Calculated properties

- AlHf₂TaO₈ [I4̄, No. 82]: revPBE computed E_g^dir 3.788 eV
- ordered Ga₀.₅Al₀.₅Sb [Cm, No. 8], uniaxial strain ε = +2.4% along [100]: PET-OMAD-S (machine-learned potential) E_strain 4.121 meV per atom, uniaxial normal stress (compression negative) 1.937 GPa
- rutile NbO₂: r²SCAN D(E) averaged from about 0.2 eV below to about 0.2 eV above E_F 0.486 states/eV per atom
- Ba₂CuWO₆ [Fm3̄m, No. 225]: PBEsol ρ_calc 7.808 g cm⁻³, mean nearest-neighbour (NN) spacing 2.133 Å, cell length a 8.071 Å, ⟨d_NN⟩ (Cu site, 6-fold coordination) 2.105 Å
- Hf₂Ti₂C₃N [R3̄m, No. 166], uniaxial strain ε = -1.5% along [0001]: PBE cell length a 3.187 Å, lattice constant c 30.33 Å, ρ_calc 9.386 g cm⁻³, mean nearest-neighbour (NN) spacing 2.217 Å, shortest bond length from Hf to its first coordination sphere 2.220 Å, longest center-to-vertex distance in the Hf coordination polyhedron 2.296 Å
- InGa3Se2S2 [P3m1], +3.6% biaxial strain in the (10-10) plane: PBE+D3(BJ) V/N 26 Å^3/atom
- BeZnSTe [Cm, No. 8], ε_biax = +1.6% in the (001) plane, all other strains zero: PBEsol (remark: doubtful) conduction-band effective mass 0.42 m_e
- SnZrF₆, free-standing 2D crystal, in-plane strain: +1%, biaxial: PET-OMat-S+D3(BJ) (machine-learned potential) E_strain 1.001 meV per atom, average in-plane stress (tensile positive) 0.598 N/m
- tetrataenite (NiFe), uniaxial strain ε = +1% along [001]: MACE-MPA-0 (machine-learned potential) (remark: without LO-TO splitting) highest-frequency Γ mode without LO–TO splitting 249 cm-1
- ordered LiTa₀.₅Nb₀.₅O₃ [C2, No. 5], uniaxial strain ε = +1.2% along [010]: SevenNet-l3i5+D3(BJ) (machine-learned potential) E_strain 0.826 meV per atom, uniaxial normal stress (compression negative) 1.858 GPa
- ordered InTe₀.₂₅Se₀.₆₂₅S₀.₁₂₅, free-standing 2D crystal, uniaxially strained in-plane by +1.5%, normal to a shortest lattice vector: PBE+D3(BJ) conduction-band effective mass 0.18 m_e
- VPbSSe₃ [P3m1, No. 156], constrained to the VSnSSe₃ lattice: LDA D(E) averaged from about 0.2 eV below to about 0.2 eV above E_F 0.644 states/eV per atom, DOS spin polarization near E_F 31.37 %, maximum site-projected spin moment 0.991 μ_B
- L12 YIn₃: PBE V/N 25 Å^3/atom; vs experiment: volume = 24.33 Å³/atom (diffraction)
- ordered ZnS₀.₅Se₀.₅ [P3m1, No. 156], biaxial ε_∥ = +4.5%, (0001) plane: Stillinger-Weber (force field) E_strain 34.90 meV per atom, mean in-plane stress σ_∥ (positive = tensile) 5.774 GPa
- VZn2Ge [P4/mmm]: PBEsol D(E) averaged from about 0.2 eV below to about 0.2 eV above E_F 0.841 states/eV per atom, average v_F 2.906 10⁵ m/s, DOS spin polarization near E_F 46.96 %, maximum site-projected spin moment 0.580 μ_B
- HgCd5Te6 [Cm]: LDA ΔE_f -0.3 eV/atom
- ordered Hf₀.₅Ti₀.₅O₂ [Pmmm, No. 47]: PBEsol computed E_g^dir 1.912 eV
- LaAgGa₃ [I4̄m2, No. 119]: PBE+D3 V/N 20 Å^3/atom
- Ba2SnPbO6 [Fm-3m], +2% biaxial strain in the (001) plane: PBE V/N 16 Å^3/atom
- Mg₃S₂Se [P3̄m1, No. 164], biaxial ε_∥ = -2%, (112̄0) plane: LDA lattice strain Δd/d_0 of the (112̄0) planes 1.224 %
- Bi2Sb2S3Se3 [R3m], +1.5% uniaxial strain along [1-100]: r²SCAN+D3(BJ) conduction-band effective mass 0.21 m_e
- Hf₂MnNi [P4/mmm, No. 123]: PBEsol D(E) averaged from about 0.2 eV below to about 0.2 eV above E_F 0.726 states/eV per atom, average v_F 3.571 10⁵ m/s
- wurtzite InSb [P63mc]: MACE-MPA-0+D3(BJ) (machine-learned potential) incompressibility 44 GPa; vs experiment: InSb (F-43m): bulk modulus = 46.2 GPa
- Pb₃S₂Se [I4/mmm, No. 139]: r²SCAN conduction-band effective mass 0.17 m_e